First-principles data

EAM (force field) run on η2-AlCu, +2% biaxial strain in the (001) plane finished: average volume per atom = 14 Å³/atom [measured: unstrained AlCu (C2/m): volume 14.03 Å³/atom (diffraction)]
DFT (PBEsol) run on Li2CaGeO4 (I-42m), -1.5% biaxial strain in the (001) plane finished: lowest q = 0 optical phonon frequency ν_opt (minus sign if imaginary) = 180.0 cm-1, direction-averaged optical dielectric constant = 3.354